Computed values

Formula, Symmetry, System, measured, Method, Remark, Highest Γ-point phonon frequency [cm-1]
ZrSiGe2, Pmm2, -, -, DFT-PBEsol, without LO-TO splitting, 351
Mg2SnTe3, Immm, -, -, DFT-PBEsol, without LO-TO splitting, 205
In2AsP, P-4m2, "+2.4% biaxial strain in the (001) plane, other dimensions held", -, PET-OMAD-S (machine-learned potential), without LO-TO splitting, 277
CdZnTe2, P3m1, -1% uniaxial strain along [11-20], -, DFT-PBE, without LO-TO splitting, 165
WMoS4, P-6m2, -2% uniaxial strain along [11-20], -, GFN1-xTB (tight binding), doubtful: it relaxed to a cell whose proportions differ from the given one's by over 8%; without LO-TO splitting, 450
MoTe4Br, -, "2D slab, +2% uniaxial strain in its plane, at right angles to a shortest lattice vector, other dimensions held", -, DFT-PBEsol, without LO-TO splitting, 287
CrMnO3, R3, -, -, PET-OMat-S (machine-learned potential), without LO-TO splitting, 598
NbTeSe, -, 2D slab, -, MACE-MPA-0 (machine-learned potential), without LO-TO splitting, 269
4H-carborundum, -, -1% biaxial strain in the (11-20) plane, "unstrained SiC (3-layer polytype, F-43m): highest zone-centre phonon 795 cm⁻¹ (Raman)", DFT-PBEsol, without LO-TO splitting, 926
CdZnSSe, Pmm2, "+1.6% uniaxial strain along [001], other dimensions held", -, Stillinger-Weber (force field), without LO-TO splitting, 425
InAlAsSb, Pmm2, "+3.6% uniaxial strain along [001], other dimensions held", -, MACE-MPA-0+D3(BJ) (machine-learned potential), without LO-TO splitting, 301
NbVWS8, Cm, -, -, PET-MAD-S 1.6 (machine-learned potential), without LO-TO splitting, 598
WMoTe4, -, 2D slab, -, DFT-PBE, without LO-TO splitting, 278
LiMg2Pt, Fm-3m, +0.5% biaxial strain in the (001) plane, -, PET-OMAD-S (machine-learned potential), without LO-TO splitting, 357
elemental ruthenium (Ru), -, -, -, CHGNet 0.3.0 (machine-learned potential), without LO-TO splitting, 100
antifluorite Li2Te, Fm-3m, -, -, DFT-PBEsol, without LO-TO splitting, 307